| Formula | Space group | System | measured | Functional | Remark | Result |
|---|---|---|---|---|---|---|
| cubic HfW(1 1 0) | Pm3̄m | 9.3 Å film | - | DFT-PBEsol | - | mean density of states in a window of roughly ±0.2 eV centred on E_F 1.387 states/eV per atom |
| trigonal ordered In₀.₂₅Ga₀.₇₅Se₀.₂₅S₀.₇₅ | P3m1 | - | - | PBE+D3(BJ) | - | lattice constant a 3.701 Å; unit-cell parameter c 15.85 Å |
| body-centered tetragonal indium metal(1 0 1) | - | 13.8 Å film | In (I4/mmm): work function 4.12 eV | DFT-PBE | - | workfunction 3.87 eV |
| Co2ZrSi2 | I4/mmm | - | - | DFT-PBEsol | - | ΔE_f -0.87 eV/atom |
| monoclinic ordered Ta₁.₅Nb₀.₅ZrSn | Pm | - | - | LAK | doubtful: it includes the strain energy of another functional's geometry | ΔE_f -0.04 eV/atom |
| tetragonal LaCuAl₃(1 0 0) | I4mm | 8.5 Å film | - | DFT (r2SCAN) | doubtful: it includes the strain energy of another functional's geometry | surface energy 1.38 J/m² |
| triclinic MnReS₄ | P1̄ | sheet, 2 layers | - | MACE-MPA-0+D3(BJ) (machine-learned potential) | - | cleavage energy E_cl 0.55 J/m² |
| monoclinic LiPO₂H₂ | C2/m | - | a = 9.356, b = 5.311, c = 6.543 Å (293 K, on the paper's own axes) | PBE+D3(BJ) | - | lattice constant a 9.433 Å; unit-cell parameter b 5.257 Å; unit-cell parameter c 6.215 Å; mass per unit volume 1.650 g/cm^3; average nearest-neighbour interatomic distance 1.537 Å; interaxial angle β in the conventional cell 110.0 degrees |
| rhombohedral Al₂NP | R3m | - | - | PET-OMAD-S (machine-learned potential) | - | wavenumber of the lowest-lying optical phonon at the Brillouin zone centre (negative if imaginary) 165.0 cm^-1 |
| zinc-blende gallium(III) antimonide | - | magnesium-on-gallium substitution (Mg_{Ga}), 1 in 16 | - | PBE+D3(BJ) | doubtful: it includes the strain energy of another functional's geometry | substitutional energy 0.20 eV |
| triclinic TeSe₅ | P1 | - | - | DFT-PBE | - | computed maximum bandgap in the neighbourhood of the Fermi energy 0.300 eV; computed energy gap between occupied and unoccupied states 0.300 eV |
| cubic lanthanum sesquioxide | Ia3̄ | titanium-on-lanthanum substitution (Ti_{La}) (site 2 of 2), 1 in 16 | - | SevenNet-l3i5 (machine-learned potential) | - | substitutional energy 2.14 eV |
| tetragonal Si₂GeC | P4̄m2 | - | - | MS2 | - | atomic volume 15.2 A^3/atom |
| H₂CdO₂ | - | sheet | - | PBE+D3(BJ) | - | IP 4.31 eV |
| triclinic SbI₃Cl₈ | P1̄ | oxygen-on-chlorine substitution (O_{Cl}) (site 2 of 4), 1 in 24 | - | SevenNet-0+D3(BJ) (machine-learned potential) | - | substitutional energy 0.82 eV |
| rhombohedral Li₁₆Nb₂N₈O | R3̄ | neutral interstitial copper atom (Cuᵢ), 27-atom cell | - | AM05 | - | computed maximum bandgap in the neighbourhood of the Fermi energy 2.232 eV; computed energy gap between occupied and unoccupied states 0.000 eV |